## orthorhombic ordered Zr0.5Hf0.5O2 [Pmc2_1, orthorhombic]
RPBE results
V/N: 21.6 Å^3/atom

## B11 TiCu
revPBE results
V/N: 14.7 Å^3/atom
measured: volume 14.22 Å³/atom (diffraction)

## D03-ordered Fe3Al, at 10 GPa
PBEsol results
V/N: 10.8 Å^3/atom

## monoclinic GeSi2N4 [P2_1/m, monoclinic], at 10 GPa
GFN1-xTB (tight binding) results
V/N: 11.2 Å^3/atom